At the hybrid DFT (HSE06) level, Pd2TiIn (Fm-3m) shows a magnetization M of 0.20 μB/atom. According to AM05, orthorhombic lanthanum gallium oxide (Pnma) has a calculated energy band gap of 3.68 eV. As measured, LaGaO3 (Pnma) has a band gap of 4.4 eV. According to B3LYP, monoclinic B4C (tetraboron carbide) (Cm) has a calculated smallest valence-to-conduction band separation at the same k-point of 4.78 eV. When B4C (R-3m) is measured, the band gap is 2.09 eV (boron carbide, exact stoichiometry not stated; later revised value). At the vdW-DF3-opt2 level, FeGa3 (P42/mnm) shows an average volume per atom of 15.8 Å3/atom. When it is measured, the volume is 16.07 Å³/atom (diffraction). At the hybrid DFT (HSE06) level, tetragonal K2Ce(PO4)2 (I41/amd) shows a calculated energy band gap of 3.27 eV. When K2Ce(PO4)2 (P21/c) is measured, the band gap is 2.46 eV (optical absorption). According to revPBE, MgZn2-type ScFe2 has a magnetization M of 0.96 μB/atom. Experiment gives it a net moment of 0.773 μB/atom (at 4 K, from magnetisation isotherms, on a powder). According to r²SCAN+rVV10, α-stannous selenide has a ΔEf of -0.48 eV atom⁻¹. Experimentally, it has a formation enthalpy of -88.6 kJ/mol. At the HSEsol level, tetragonal TbB4 (terbium tetraboride) (P4/mbm) shows a cell parameter a of 7.061 Å and a lattice parameter c of 3.994 Å. In the lab, it shows a = 7.12, c = 4.042 Å. According to LAK, LaNiO2 (P4/mmm) has an average volume per atom of 13.7 Å3/atom. According to DFT (r2SCAN), hexagonal Na3Sb (P63/mmc) has a cell parameter a of 5.340 Å and a lattice parameter c of 9.494 Å. In the lab, it shows a = 5.366 Å (Na3As type). At the revPBE+D3 level, α-lithium metaborate shows an average volume per atom of 9.0 Å3/atom. Experimentally, LiBO2 (P21/c) has a volume of 9.26 Å³/atom (diffraction). According to AM05, cubic strontium difluoride (remark: without LO-TO splitting) has a maximum zone-center phonon frequency (no LO-TO splitting) of 275 1/cm. As measured, SrF2 (Fm-3m) has a highest zone-centre phonon of 383 cm⁻¹ (fluorite, 300 K). According to DFT (r2SCAN), Th7Rh3 (P63mc) has a magnetization M of 0.00 μB/atom. At the optB86b-vdW level, orthorhombic FeOCl (iron(III) oxychloride) (Pmmn) shows an elastic modulus C33 of 33.3 GPa, an elastic modulus C44 of 12.9 GPa and an elastic modulus C66 of 46.7 GPa. According to revPBE, 1T-zirconium disulphide (remark: it relaxed far from the starting structure) has a highest Γ phonon frequency (with NAC) of 329 1/cm. According to HSE06+D3, carlinite (dithallium sulfide) has an average volume per atom of 27.7 Å3/atom. In experiments on it, the volume is 28.71 Å³/atom (diffraction). According to r²SCAN+D3, orthorhombic samarium orthochromite has a ΔEf of -3.22 eV atom⁻¹. According to HSEsol, α-Al2O3 (R-3c) has a T_Debye of 1050 K. In the lab, Al2O3 (R-3c) shows a Debye temperature of 1000 K (sapphire, approximate value). According to r²SCAN+rVV10, downeyite (selenious anhydride) has a ΔEf of -0.75 eV atom⁻¹. Measurements on SeO2 (P42/mbc) find a formation enthalpy of -53.8 kcal/mol, or -0.778 eV/atom (298 K). According to B3LYP, cubic Ba4Ag3Ge20 (Pm-3n) has a cell parameter a of 11.112 Å. In experiments on it, a = 10.847 Å (clathrate type I, 298 K). According to DFT (LDA), hexagonal Nd3Ni13B2 (P6/mmm) has a cell parameter a of 4.905 Å and a lattice parameter c of 10.680 Å. When it is measured, a = 5.026, c = 10.959 Å (298 K). At the revPBE+D3 level, A15 Cr3Ir shows an average volume per atom of 12.2 Å3/atom. Measurements on it find a volume of 12.71 Å³/atom (diffraction). According to rev-vdW-DF2, Ni2Mo3O8 (P63mc) has a local spin moment on Ni of 1.45 μB. Measurements on it find an ordered moment of 1.47 μB (hexagonal, polar honeycomb M2Mo3O8 type, single crystal, for Ni, 2 K, single-crystal neutron diffraction). At the r²SCAN0 level, α-manganese(II) molybdate shows a local spin moment on Mn of 4.23 μB.